Task: estimate the MEAM (force field) result for Ni4CoMn3 in Cmmm, no. 65 (ε_biax = +0.8% in the (001) plane) (remark: doubtful: it relaxed to a cell whose proportions differ from the given one's by over 8%).
Answer: volume 11.6 Å³/atom

Task: estimate the MACE-MPA-0 (machine-learned potential) result for ordered In0.8Al0.2N in R-3m, no. 166.
Answer: volume 12.1 Å³/atom

Q: What does PET-MAD-S 1.6 (machine-learned potential) give for SnPbAg2S4 in C2/m, no. 12?
A: The volume is 21.3 Å³/atom.

Q: What does DFT-r2SCAN give for AlNiMn6C2 in P4/mmm, no. 123 (remark: doubtful)?
A: The volume is 12.1 Å³/atom.

Task: estimate the PET-OMAD-S (machine-learned potential) result for Zr3Si3N8 in R3, no. 146 (ε_biax = +2.4% in the (0001) plane).
Answer: volume 12.1 Å³/atom

Task: estimate the DFT-PBE result for gallium monophosphide in R-3m, no. 166 (ε_biax = +0.75% in the (0001) plane).
Answer: volume 21.4 Å³/atom
When unstrained GaP (F-43m) is measured, the volume is 20.24 Å³/atom (diffraction).

Task: estimate the DFT-PBEsol result for 4H diamond (carbon) in P6_3/mmc, no. 194.
Answer: volume 5.6 Å³/atom
In experiments on C (Fd-3m), the volume is 5.67 Å³/atom (diffraction).

Q: What does CHGNet 0.3.0 (machine-learned potential) give for WTaSi4 in C2/m, no. 12 (ε_biax = +2.4% in the (010) plane)?
A: The volume is 14.3 Å³/atom.

Task: estimate the DFT-r2SCAN result for LaZrNO2 in I212121.
Answer: volume 14.2 Å³/atom

Task: estimate the r2SCAN+rVV10 result for Pb3Hf3C4Ge2 in P3m1, no. 156.
Answer: volume 19.7 Å³/atom

Task: estimate the PET-MAD-S 1.6 (machine-learned potential) result for In2AlSb2As in P3m1 (-1.2% biaxial strain in the (0001) plane).
Answer: volume 30.3 Å³/atom

Task: estimate the DFT-PBEsol result for Ga4N2PAs in I-42m (+2% biaxial strain in the (110) plane).
Answer: volume 16.3 Å³/atom